With SCAN+rVV10, we obtain for ZrBi₂MgO₆ in R-3 a volume of 13.4 Å³ per atom.
When BaZnGe (P63/mmc) is measured, the volume is 27.68 Å³/atom (diffraction). With HSE06 hybrid DFT, we obtain for BaZnGe in P63/mmc a volume of 28.0 Å³ per atom.
With GGA-PBEsol, we obtain for PtPdPb4 in P4/mmm a volume of 25.0 Å³ per atom.
With GGA-PBEsol, we obtain for PtAu₃ in I4/mmm a volume of 16.5 Å³ per atom.
With r2SCAN+rVV10, we obtain for AgCoTe₄ in P2/m a volume of 25.0 Å³ per atom.
With Stillinger-Weber (force field), we obtain for Hg₂Cd₄Se₂TeS₃ in C2 (under 4 GPa pressure) a volume of 25.6 Å³ per atom.
With GGA-PBEsol, we obtain for Sb2Te5 in Fdd2 (remark: doubtful) a volume of 38.5 Å³ per atom.
As measured, LiSrAs (Pnma) has a volume of 23.13 Å³/atom (295 K, diffraction). With PET-OMat-S (machine-learned potential), we obtain for LiSrAs in P-6m2 a volume of 24.5 Å³ per atom.
In experiments on CuAl (C2/m), the volume is 14.03 Å³/atom (diffraction). Calculations on CuAl in Pmma with EAM (force field) (remark: doubtful: it relaxed to a cell whose proportions differ from the given one's by over 8%) yield a volume of 14.5 Å³ per atom.
Calculations on La4Mg3Ga in R-3m (at 1 GPa) with HSE06 hybrid DFT yield a volume of 29.3 Å³ per atom.
Calculations on WSnBaO₆ in P312 with HSE06 hybrid DFT yield a volume of 15.7 Å³ per atom.
Calculations on YCs₂SbTe₄ in P2/m with r2SCAN meta-GGA yield a volume of 40.0 Å³ per atom.
As measured, Au2SrSi2 (I4/mmm) has a volume of 19.36 Å³/atom (diffraction). With PET-OMat-S (machine-learned potential), we obtain for Au₂SrSi₂ in I4/mmm a volume of 20.3 Å³ per atom.
Measurements on unstrained SnRhNb (F-43m) find a volume of 19.21 Å³/atom (diffraction). With OFR2, we obtain for half-Heusler SnRhNb (uniaxial strain ε = +0.75% along [111]) a volume of 19.3 Å³ per atom.
Calculations on Ru₃Ti₃GeSi₂ in P-62m with GGA-PBEsol yield a volume of 14.3 Å³ per atom.
With r2SCAN+D3(BJ)-ATM, we obtain for Li₂SiS₃ in Cmc2₁ a volume of 19.2 Å³ per atom.
With r2SCAN meta-GGA, we obtain for PtPdW in Cmcm ((100) plane strained biaxially by +1.2%) a volume of 15.2 Å³ per atom.
Calculations on Sn₂AsSe in R-3m with SCAN+rVV10 yield a volume of 25.0 Å³ per atom.
With HSE06 hybrid DFT, we obtain for Li2CrOF5 in Cm a volume of 11.4 Å³ per atom.
When GaP (F-43m) is measured, the volume is 20.24 Å³/atom (diffraction). Calculations on GaP (gallium(III) phosphide) in P4₂/mnm with GGA-PBEsol yield a volume of 21.2 Å³ per atom.
With PET-MAD-S 1.6 (machine-learned potential), we obtain for InBiF₆ in R-3 (remark: doubtful: it relaxed to a cell whose proportions differ from the given one's by over 8%) a volume of 16.3 Å³ per atom.
With r2SCAN+SOC, we obtain for NbW2Mo9 in Immm (-1.5% biaxial strain in the (010) plane) a volume of 15.6 Å³ per atom.
As measured, LaNbO4 (C2/c) has a volume of 13.95 Å³/atom (diffraction). Calculations on LaNbO4 in I41/a with WC yield a volume of 13.9 Å³ per atom.
Calculations on AgRuSr₂N in P4/mmm with mBEEF yield a volume of 22.7 Å³ per atom.